DFT results

Calculations on rhombohedral ScGaN₂ (R3̄m) ((0001) plane strained biaxially by -1%) with PET-OMAD-S (machine-learned potential) yield a V/N of 10.1 Å³ per atom.
Calculations on rhombohedral TaMo₂B₆ (R3̄m) with PET-OMAD-S (machine-learned potential) yield a V/N of 8.8 Å³ per atom.
With r²SCAN, we obtain for L12 ScAl₃ a V/N of 17.1 Å³ per atom.
With DFT-LDA, we obtain for periclase (MgO) a V/N of 9.0 Å³ per atom. When MgO (Fm-3m) is measured, the volume is 9.34 Å³/atom (diffraction).
Calculations on NiAs-type IrSn (P6₃/mmc) ((0001) plane strained biaxially by +1.6%) with r²SCAN yield a V/N of 19.8 Å³ per atom. When unstrained IrSn (P63/mmc) is measured, the volume is 19.05 Å³/atom (diffraction).
With GGA-PBEsol, we obtain for hcp Y (P63/mmc) a V/N of 31.2 Å³ per atom. As measured, it has a volume of 33.79 Å³/atom (diffraction).
With PET-OMAD-S (machine-learned potential), we obtain for orthorhombic TiCu (Pnma) a V/N of 13.8 Å³ per atom. Measurements on TiCu (P4/mmm) find a volume of 14.08 Å³/atom (diffraction).
Calculations on zincblende ZnO (-1.5% [111] uniaxial strain) with PBEsol+D3(BJ) yield a V/N of 11.6 Å³ per atom. When unstrained ZnO (P63mc) is measured, the volume is 11.90 Å³/atom (293 K, diffraction).